DFT results

| Formula | Space group | System | Method | V/N [Å³/atom] | experimental value |
|---|---|---|---|---|---|
| β-trisilicon tetranitride | - | biaxially strained by +1.2% in the (0001) plane | SevenNet-l3i5 (machine-learned potential) | 10.8 | unstrained Si3N4 (P63/m): volume 10.42 Å³/atom (diffraction) |
| perovskite lanthanum scandium oxide | - | biaxially strained by -2.4% in the (001) plane | MACE-MPA-0 (machine-learned potential) | 13.1 | unstrained LaScO3 (Pnma): volume 13.31 Å³/atom (diffraction) |
| AgCuNiSn | Pmm2, #25 | - | DFT-r2SCAN | 15.1 | - |
| fcc iridium | Fm3̄m, #225 | - | SCAN | 13.6 | volume 14.15 Å³/atom (diffraction) |